2H-MoS2: theory against experiment

Longitudinal speed of sound: measured: 3.9 km/s (molybdenite) | calculated: r2SCAN+rVV10 4.52 km/s
Debye temperature: measured: 290 K (calorimetric, Debye fit near T = 0.3 theta) | calculated: r2SCAN+rVV10 328 K
Transverse speed of sound: measured: 1.85 km/s (molybdenite) | calculated: r2SCAN+rVV10 2.61 km/s
Highest zone-center phonon (calculated without LO-TO splitting): measured: 470 cm⁻¹ (300 K, infrared reflectivity) | calculated: r2SCAN+rVV10 475 cm⁻¹
Density: measured: 5.06 g/cm³ (molybdenite); 4.998 g/cm³ (2H1, calculated from cell data, X-ray); 5 g/cm³ (molybdenite) | calculated: r2SCAN+rVV10 4.9 g/cm³; rev-vdW-DF2 4.95 g/cm³; vdW-DF-cx 5.04 g/cm³; r2SCAN+D4 4.88 g/cm³
Volume: measured: 17.86 Å³/atom (diffraction) | calculated: r2SCAN+D4 18.16 Å³/atom; r2SCAN+rVV10 18.07 Å³/atom; rev-vdW-DF2 17.92 Å³/atom; vdW-DF-cx 17.59 Å³/atom
Formation energy: measured: -64.96 kcal/mol, or -0.939 eV/atom (formation enthalpy); -275.7 kJ/mol, or -0.9525 eV/atom (formation enthalpy, hexagonal, 298 K); -276.01 kJ/mol, or -0.95355 eV/atom (formation enthalpy, 298 K) | calculated: vdW-DF-cx -0.975 eV/atom; r2SCAN+D4 -0.997 eV/atom; rev-vdW-DF2 -0.96 eV/atom; r2SCAN+rVV10 -0.991 eV/atom
Bulk modulus: measured: 53.4 GPa (powder, energy-dispersive synchrotron XRD in a diamond anvil cell) | calculated: r2SCAN+rVV10 57.7 GPa; HSE06+D3 75 GPa; r2SCAN+D4 55 GPa
Cohesive energy: measured: 5.13 eV per atom (heats of formation); 5.18 eV per atom; 1488.1 kJ/mol, or 5.1411 eV per atom (molybdenite-2H, 298 K, enthalpy of atomisation from thermochemical data) | calculated: r2SCAN+rVV10 5.04 eV/atom
Thermal expansion at 300 K: measured: 5.84 10⁻⁶/K (hexagonal, polycrystal, 300 to 810 K, pellet, 95% dense) | calculated: r2SCAN+rVV10 6.7 10⁻⁶/K